Simulation summary

We ran PBEsol on tetragonal InIrRhZr in I-4m2 and found that its resistivity times mean free path, ρλ (mean over directions) is 16.21 10⁻¹⁶ Ω m², its resistivity times mean free path, ρλ (in the basal plane) is 89.38 10⁻¹⁶ Ω m², its resistivity times mean free path, ρλ (along c) is 6.146 10⁻¹⁶ Ω m², its Poisson's ratio (Hill average) is 0.311, its longitudinal speed of sound in a polycrystal is 5.045 km/s and its transverse speed of sound in a polycrystal is 2.641 km/s.
When rhombohedral CuGaLaPt in R3m is calculated with PBEsol, the resistivity times mean free path, ρλ (mean over directions) is 13.05 10⁻¹⁶ Ω m², the resistivity times mean free path, ρλ (in the basal plane) is 10.48 10⁻¹⁶ Ω m², the resistivity times mean free path, ρλ (along c) is 25.57 10⁻¹⁶ Ω m², the Poisson's ratio (Hill average) is 0.354, the longitudinal speed of sound in a polycrystal is 3.630 km/s and the transverse speed of sound in a polycrystal is 1.725 km/s.
When tetragonal GaNiTi in I4mm is calculated with PBEsol, the resistivity times mean free path, ρλ (mean over directions) is 10.31 10⁻¹⁶ Ω m², the resistivity times mean free path, ρλ (in the basal plane) is 11.22 10⁻¹⁶ Ω m², the resistivity times mean free path, ρλ (along c) is 8.866 10⁻¹⁶ Ω m², the Poisson's ratio (Hill average) is 0.335, the longitudinal speed of sound in a polycrystal is 5.654 km/s and the transverse speed of sound in a polycrystal is 2.815 km/s.
When rhombohedral vanadium aluminum carbide (V2AlC) in R3m is calculated with PBEsol, the resistivity times mean free path, ρλ (mean over directions) is 11.87 10⁻¹⁶ Ω m², the resistivity times mean free path, ρλ (in the basal plane) is 8.946 10⁻¹⁶ Ω m², the resistivity times mean free path, ρλ (along c) is 34.28 10⁻¹⁶ Ω m², the Poisson's ratio (Hill average) is 0.197, the longitudinal speed of sound in a polycrystal is 8.581 km/s and the transverse speed of sound in a polycrystal is 5.274 km/s. Measurements on V2AlC (211 MAX phase, P63/mmc) find a Poisson's ratio of 0.2 and a transverse speed of sound of 4913 m/s. Measurements on V2AlC (P63/mmc) find a longitudinal speed of sound of 7.989 km/s (polycrystal, ultrasonic speeds of sound).
When RuPdSi2 in Fm-3m is calculated with PBEsol, the resistivity times mean free path, ρλ (mean over directions) is 6.589 10⁻¹⁶ Ω m².
When rhombohedral AlBaSrZn in R3m is calculated with PBEsol, the resistivity times mean free path, ρλ (mean over directions) is 20.61 10⁻¹⁶ Ω m², the resistivity times mean free path, ρλ (in the basal plane) is 17.62 10⁻¹⁶ Ω m², the resistivity times mean free path, ρλ (along c) is 31.24 10⁻¹⁶ Ω m², the Poisson's ratio (Hill average) is 0.280, the longitudinal speed of sound in a polycrystal is 2.784 km/s and the transverse speed of sound in a polycrystal is 1.540 km/s.
We ran PBEsol on tetragonal La2SbTe in P4/mmm and found that its resistivity times mean free path, ρλ (mean over directions) is 22.48 10⁻¹⁶ Ω m², its resistivity times mean free path, ρλ (in the basal plane) is 22.48 10⁻¹⁶ Ω m², its resistivity times mean free path, ρλ (along c) is 22.47 10⁻¹⁶ Ω m², its Poisson's ratio (Hill average) is 0.281, its longitudinal speed of sound in a polycrystal is 3.926 km/s and its transverse speed of sound in a polycrystal is 2.167 km/s.
When tetragonal IrMo2Rh in P4/mmm is calculated with PBEsol, the resistivity times mean free path, ρλ (mean over directions) is 7.345 10⁻¹⁶ Ω m², the resistivity times mean free path, ρλ (in the basal plane) is 6.996 10⁻¹⁶ Ω m², the resistivity times mean free path, ρλ (along c) is 8.159 10⁻¹⁶ Ω m², the Poisson's ratio (Hill average) is 0.259, the longitudinal speed of sound in a polycrystal is 6.338 km/s and the transverse speed of sound in a polycrystal is 3.617 km/s.
When tetragonal RuScZn2 in I4/mmm is calculated with PBEsol, the resistivity times mean free path, ρλ (mean over directions) is 12.53 10⁻¹⁶ Ω m², the resistivity times mean free path, ρλ (in the basal plane) is 11.69 10⁻¹⁶ Ω m², the resistivity times mean free path, ρλ (along c) is 14.62 10⁻¹⁶ Ω m² and the Poisson's ratio (Hill average) is 0.336.
When rhombohedral Hf2InN in R3m is calculated with PBEsol, the resistivity times mean free path, ρλ (mean over directions) is 17.30 10⁻¹⁶ Ω m², the resistivity times mean free path, ρλ (in the basal plane) is 15.19 10⁻¹⁶ Ω m², the resistivity times mean free path, ρλ (along c) is 23.93 10⁻¹⁶ Ω m², the Poisson's ratio (Hill average) is 0.246, the longitudinal speed of sound in a polycrystal is 4.782 km/s and the transverse speed of sound in a polycrystal is 2.775 km/s.
When rhombohedral CNb2Sb in R-3m is calculated with PBEsol, the resistivity times mean free path, ρλ (mean over directions) is 9.417 10⁻¹⁶ Ω m², the resistivity times mean free path, ρλ (in the basal plane) is 9.386 10⁻¹⁶ Ω m², the resistivity times mean free path, ρλ (along c) is 9.479 10⁻¹⁶ Ω m², the Poisson's ratio (Hill average) is 0.370, the longitudinal speed of sound in a polycrystal is 5.402 km/s and the transverse speed of sound in a polycrystal is 2.453 km/s.
When MgWRh2 in P4/mmm is calculated with r2SCAN, the resistivity times mean free path, ρλ (mean over directions) is 7.820 10⁻¹⁶ Ω m², the resistivity times mean free path, ρλ (in the basal plane) is 8.191 10⁻¹⁶ Ω m², the resistivity times mean free path, ρλ (along c) is 7.172 10⁻¹⁶ Ω m², the Poisson's ratio (Hill average) is 0.266, the longitudinal speed of sound in a polycrystal is 5.180 km/s and the transverse speed of sound in a polycrystal is 2.927 km/s.
When rhombohedral LaPtSi2 in R-3m is calculated with PBEsol, the resistivity times mean free path, ρλ (mean over directions) is 16.64 10⁻¹⁶ Ω m², the resistivity times mean free path, ρλ (in the basal plane) is 16.65 10⁻¹⁶ Ω m², the resistivity times mean free path, ρλ (along c) is 16.61 10⁻¹⁶ Ω m², the Poisson's ratio (Hill average) is 0.291, the longitudinal speed of sound in a polycrystal is 4.909 km/s and the transverse speed of sound in a polycrystal is 2.664 km/s.
We ran PBEsol on tetragonal MgPdZn2 in P4/mmm and found that its resistivity times mean free path, ρλ (mean over directions) is 8.201 10⁻¹⁶ Ω m², its resistivity times mean free path, ρλ (in the basal plane) is 7.616 10⁻¹⁶ Ω m², its resistivity times mean free path, ρλ (along c) is 9.691 10⁻¹⁶ Ω m² and its Poisson's ratio (Hill average) is 0.345.
We ran PBEsol on hexagonal YZn2 in P6/mmm and found that its resistivity times mean free path, ρλ (mean over directions) is 10.41 10⁻¹⁶ Ω m², its resistivity times mean free path, ρλ (in the basal plane) is 13.98 10⁻¹⁶ Ω m², its resistivity times mean free path, ρλ (along c) is 6.895 10⁻¹⁶ Ω m², its Poisson's ratio (Hill average) is 0.257, its longitudinal speed of sound in a polycrystal is 4.617 km/s and its transverse speed of sound in a polycrystal is 2.639 km/s.
When rhombohedral InSeY2 in R-3m is calculated with PBEsol, the resistivity times mean free path, ρλ (mean over directions) is 18.67 10⁻¹⁶ Ω m², the resistivity times mean free path, ρλ (in the basal plane) is 19.36 10⁻¹⁶ Ω m², the resistivity times mean free path, ρλ (along c) is 17.43 10⁻¹⁶ Ω m², the Poisson's ratio (Hill average) is 0.297, the longitudinal speed of sound in a polycrystal is 4.315 km/s and the transverse speed of sound in a polycrystal is 2.319 km/s.
We ran PBEsol on tetragonal N2YZr in P4/mmm and found that its resistivity times mean free path, ρλ (mean over directions) is 11.81 10⁻¹⁶ Ω m², its resistivity times mean free path, ρλ (in the basal plane) is 11.71 10⁻¹⁶ Ω m², its resistivity times mean free path, ρλ (along c) is 12.01 10⁻¹⁶ Ω m², its Poisson's ratio (Hill average) is 0.208, its longitudinal speed of sound in a polycrystal is 8.007 km/s and its transverse speed of sound in a polycrystal is 4.864 km/s.
When tetragonal Au2InNi in I-4m2 is calculated with PBEsol, the resistivity times mean free path, ρλ (mean over directions) is 9.458 10⁻¹⁶ Ω m², the resistivity times mean free path, ρλ (in the basal plane) is 10.74 10⁻¹⁶ Ω m², the resistivity times mean free path, ρλ (along c) is 7.638 10⁻¹⁶ Ω m² and the Poisson's ratio (Hill average) is 0.416.
We ran PBEsol on trigonal NbTaZr in P3m1 and found that its resistivity times mean free path, ρλ (mean over directions) is 7.848 10⁻¹⁶ Ω m², its resistivity times mean free path, ρλ (in the basal plane) is 8.993 10⁻¹⁶ Ω m², its resistivity times mean free path, ρλ (along c) is 6.255 10⁻¹⁶ Ω m², its Poisson's ratio (Hill average) is 0.388, its longitudinal speed of sound in a polycrystal is 4.326 km/s and its transverse speed of sound in a polycrystal is 1.854 km/s.
When tetragonal NiRuW2 in I4/mmm (on the lattice of W2RuPt) is calculated with PBEsol, the resistivity times mean free path, ρλ (mean over directions) is 9.168 10⁻¹⁶ Ω m², the resistivity times mean free path, ρλ (in the basal plane) is 8.572 10⁻¹⁶ Ω m² and the resistivity times mean free path, ρλ (along c) is 10.65 10⁻¹⁶ Ω m².
We ran PBEsol on tetragonal AuZn2Zr in P4/mmm and found that its resistivity times mean free path, ρλ (mean over directions) is 8.539 10⁻¹⁶ Ω m², its resistivity times mean free path, ρλ (in the basal plane) is 7.047 10⁻¹⁶ Ω m², its resistivity times mean free path, ρλ (along c) is 14.81 10⁻¹⁶ Ω m², its Poisson's ratio (Hill average) is 0.350, its longitudinal speed of sound in a polycrystal is 4.155 km/s and its transverse speed of sound in a polycrystal is 1.997 km/s.
When MgTiAgIn in P4mm is calculated with PBEsol, the resistivity times mean free path, ρλ (mean over directions) is 13.83 10⁻¹⁶ Ω m², the resistivity times mean free path, ρλ (in the basal plane) is 14.24 10⁻¹⁶ Ω m², the resistivity times mean free path, ρλ (along c) is 13.09 10⁻¹⁶ Ω m², the Poisson's ratio (Hill average) is 0.304, the longitudinal speed of sound in a polycrystal is 4.426 km/s and the transverse speed of sound in a polycrystal is 2.348 km/s.
When AuAg2In in Pmmm is calculated with PBEsol, the resistivity times mean free path, ρλ (mean over directions) is 9.216 10⁻¹⁶ Ω m², the resistivity times mean free path, ρλ (in the basal plane) is 8.823 10⁻¹⁶ Ω m², the resistivity times mean free path, ρλ (along c) is 10.12 10⁻¹⁶ Ω m² and the Poisson's ratio (Hill average) is 0.397.
When tetragonal AlAuTa2 in P4/mmm is calculated with PBEsol, the resistivity times mean free path, ρλ (mean over directions) is 12.38 10⁻¹⁶ Ω m², the resistivity times mean free path, ρλ (in the basal plane) is 9.160 10⁻¹⁶ Ω m², the resistivity times mean free path, ρλ (along c) is 41.53 10⁻¹⁶ Ω m², the Poisson's ratio (Hill average) is 0.319, the longitudinal speed of sound in a polycrystal is 4.478 km/s and the transverse speed of sound in a polycrystal is 2.308 km/s.